Calculated properties

| Formula | Space group | Case | Functional | Remark | Result | measured |
|---|---|---|---|---|---|---|
| rock-salt AgF | Fm-3m | +2.4% uniaxial strain along [001] | optB88-vdW | doubtful; without LO-TO splitting | highest Γ-point phonon frequency 181 cm⁻¹ | unstrained AgF (Fm-3m): zone-centre TO phonon 176 cm⁻¹ (low temperature) |
| AgO | P21/c | - | mBJ | doubtful: the k-points may have missed a band edge, or a crossing of bands | computed min. direct gap 0.375 eV | - |
| TiSnF8 | - | sheet, +2% biaxial strain in its plane | optB86b-vdW | - | ionisation energy 10.84 eV | - |
| ilmenite MgTiO₃ | - | - | r2SCAN meta-GGA | - | computed min. direct gap 4.001 eV | band gap 3.7 eV (geikielite) |
| La2YLuO6 | P3m1 | +1.5% uniaxial strain along [11-20] | CHGNet 0.3.0 (machine-learned potential) | - | strain energy Es 0.127 meV/atom; applied uniaxial stress (σ > 0 for tension) 0.139 GPa | - |
| Co-Fe compound CoFe | No. 187 | -1.5% (0001) biaxial strain | r2SCAN meta-GGA | - | magnetic moment 2.30 Bohr magnetons per atom | unstrained CoFe (Pm-3m): saturation moment per atom 2.5 μB (0 K) |
| bismuth manganese oxide (BiMnO₃) | No. 160 | - | DFT (PBE) | - | mean atomic volume 13.0 Å^3/atom | - |
| Sn-Al compound SnAl₆ | No. 12 | - | revPBE+D3(BJ) | doubtful: it includes the strain energy of another functional's geometry | formation energy 0.11 eV atom⁻¹ | - |
| Nowotny–Juza LiCdP | - | - | revPBE | - | mean atomic volume 19.6 Å^3/atom | - |
| 2H-SiC | - | starting from the wurtzite structure | HSE06 hybrid DFT | - | computed min. direct gap 5.070 eV | SiC (3C, F-43m): smallest direct gap 6.0 eV (298 K) |
| lithium manganese fluoride (Li₂MnF₄) | No. 65 | - | MACE-MPA-0 (machine-learned potential) | without LO-TO splitting | highest Γ-point phonon frequency 488 cm⁻¹ | - |
| cubic SrF₂ | - | - | DFT (PBEsol) | without LO-TO splitting | highest Γ-point phonon frequency 284 cm⁻¹ | highest zone-centre phonon 383 cm⁻¹ (fluorite, 300 K) |
| InAlGa2O6 | Cm | +3.6% uniaxial strain along [100] | r2SCAN0 | - | computed band gap 4.91 eV | - |
| palladium antimonide (PdSb₂) | No. 15 | -1.2% (001) biaxial strain | DFT (PBEsol) | - | a 7.173 Å; unit cell dimension b 6.688 Å; unit-cell parameter c 6.813 Å; mass per unit volume 7.966 g/cc; mean nearest-neighbour distance 2.582 Å; shortest center-to-vertex distance in the Pd coordination polyhedron 2.582 Å | unstrained PdSb2 (pyrite, Pa-3): density 8.625 g/cm³ (298 K) |
| scandium gallium oxide (ScGaO₃) | No. 62 | - | r2SCAN+rVV10 | - | formation energy -3.02 eV atom⁻¹ | - |
| hexagonal YH3O3 | P63/m | - | DFT (PBE) | - | mean atomic volume 8.8 Å^3/atom | volume 8.59 Å³/atom (diffraction) |